Calculated properties

lithium indium zirconium sulfide (LiInZr2S6) [I41/amd] was studied in r2SCAN+rVV10, where its volume equals 22 Å³/atom. Within r²SCAN, Re6OsCN2 [P-6m2] is found to have a volume of 12 Å³/atom. Ti2ReCoNiGa [P3m1] was studied in r²SCAN, where its volume equals 13 Å³/atom. Within r²SCAN, AgF3 [P6122] is found to have a volume of 14 Å³/atom. rhenium ruthenium nitride (Re5RuN2) [Pmm2] was studied in r²SCAN, where its volume equals 12 Å³/atom. Experimentally, Ba2ZnGe2OS6 (P-421m) has a volume of 24.96 Å³/atom (diffraction). Within r²SCAN, Ba2ZnGe2OS6 [P-421m] is found to have a volume of 25 Å³/atom. Within r²SCAN, intermetallic KAg3Au2 [P6/mmm] is found to have a volume of 22 Å³/atom. Within r²SCAN, MnNiP [Pnma] is found to have a volume of 12 Å³/atom. platinum indium oxide (PtIn2O4) [P21/c] was studied in r2SCAN+rVV10, where its volume equals 12 Å³/atom. Within r2SCAN+rVV10, Si3Se2S4 [Ibam] is found to have a volume of 26 Å³/atom. In experiments on TbMg3 (Fm-3m), the volume is 24.27 Å³/atom (diffraction). Within r²SCAN, D03 TbMg3 is found to have a volume of 24 Å³/atom. Within r²SCAN, scandium indium selenide (Sc2InSe) [P63/mmc] is found to have a volume of 23 Å³/atom. Nd6O7Se2 [P2/m] was studied in r²SCAN, where its volume equals 19 Å³/atom. Ta3C2N [Immm] was studied in r²SCAN, where its volume equals 11 Å³/atom. Within r²SCAN, intermetallic WPt3 [C2/m] is found to have a volume of 15 Å³/atom. Within GGA-PBEsol, tantalum thallium telluride (Ta5Tl2Te2) [I4/mmm] is found to have a volume of 22 Å³/atom.